DFT results

| Formula | Symmetry | System | Theory | Remark | Result | experiment |
|---|---|---|---|---|---|---|
| face-centered cubic Au | - | - | PBEsol | - | bulk modulus 176 GPa | bulk modulus = 173 GPa |
| TaNbO<sub>4</sub> | Pmmm | pressure: 6 GPa | r2SCAN | - | calculated band gap 0.00 eV | - |
| WMoTe<sub>2</sub>S<sub>2</sub> | - | ultrathin sheet, biaxial in-plane strain ε = +1.2% | PBE | - | mean distance to the nearest neighbour 2.553 Å; height between the outermost atoms 3.443 Å; shortest distance from S to its first shell of neighbours 2.380 Å; longest distance from S to its first shell of neighbours 2.422 Å | - |
| Pb<sub>2</sub>HfTiO<sub>6</sub> | P4mm | biaxially strained by -0.8% in the (001) plane | PBE | - | strain normal to the (001) plane 2.092 % | - |
| TiSiC<sub>2</sub> | P3m1 | biaxially strained by -2% in the (0001) plane | PBE | without LO-TO splitting | highest zone-center phonon 731 cm⁻¹ | - |
| orthorhombic ZnSiN<sub>2</sub> | - | pressure: 20 GPa | PBEsol | doubtful | hole mass (harmonic mean over directions) 1.099 m_e | - |
| CoV<sub>2</sub>RuO<sub>6</sub> | R3 | +2% biaxial strain parallel to (0001), zero out-of-plane strain | LDA | - | density of states within about 0.2 eV of the Fermi level 0.802 states/eV per atom; spin polarisation near the Fermi level 46.40 %; largest spin moment on one atom 1.417 μB | - |
| Al<sub>2</sub>B<sub>4</sub>N<sub>5</sub>As | P3m1 | - | PBE+D3(BJ) | - | volume 9.6 Å³ per atom | - |
| Al<sub>3</sub>AsSb<sub>2</sub> | Imm2 | - | PBE | - | lowest optical phonon at the zone centre (negative if imaginary) 65.60 cm⁻¹ | - |
| MoWTe<sub>4</sub> | - | ultrathin sheet | WC | - | calculated smallest direct gap 1.195 eV | - |
| La<sub>2</sub>InPbSi<sub>2</sub> | Imm2 | - | PBEsol | - | formation energy -0.44 eV per atom | - |
| W<sub>4</sub>SeS<sub>7</sub> | Cm | - | r²SCAN+rVV10 | doubtful | electron effective mass 0.54 electron masses | - |
| InGaSb<sub>2</sub> | P3m1 | - | PET-OMAD-S+D3(BJ) (machine-learned potential) | - | volume 30.4 Å³ per atom | - |
| In<sub>2</sub>GaP<sub>3</sub> | Imm2 | sheared by +4.5% between the [010] and [001] axes | r2SCAN | - | lowest optical phonon at the zone centre (negative if imaginary) 70.41 cm⁻¹ | - |
| WMo<sub>3</sub>Se<sub>6</sub>Te<sub>2</sub> | P3m1 | uniaxial strain ε = +2% along [1-100] | optB88-vdW | - | hole mass (harmonic mean over directions) 1.081 m_e | - |
| BiSb<sub>3</sub>S<sub>6</sub> | - | ultrathin sheet | revPBE | - | calculated smallest direct gap 1.543 eV | - |
| cubic Laves phase YAl<sub>2</sub> | - | - | PET-OMat-S (machine-learned potential) | - | lowest optical phonon at the zone centre (negative if imaginary) 151.9 cm⁻¹ | - |
| Zr<sub>2</sub>CO | P4/mmm | - | PBEsol | - | elastic Debye temperature 634.3 K | - |
| Sr<sub>2</sub>ScNbO<sub>6</sub> | I4/m | - | MACE-MPA-0 (machine-learned potential) | - | formation energy -3.24 eV per atom | - |
| Cr<sub>2</sub>O<sub>3</sub> | R-3c | - | PBE | - | largest spin moment on one atom 2.563 μB | ordered moment = 2.76 μB (corundum, for Cr) |
| In<sub>2</sub>GaAlO<sub>6</sub> | P-6m2 | biaxially strained by +1% in the (0001) plane | PBE0@PBE | - | calculated smallest direct gap 4.091 eV | - |
| Mn2NiAuBi2 | R3m | - | PET-OMat-S (machine-learned potential) | without LO-TO splitting | highest zone-center phonon 188 cm⁻¹ | - |
| Ta<sub>2</sub>Nb<sub>2</sub>CN<sub>3</sub> | I4/mmm | pressure: 5 GPa | CHGNet 0.3.0 (machine-learned potential) | - | volume 10.9 Å³ per atom | - |
| Pb<sub>2</sub>FeNbO<sub>6</sub> | P4/mmm | - | PBEsol | - | formation energy -1.77 eV per atom | - |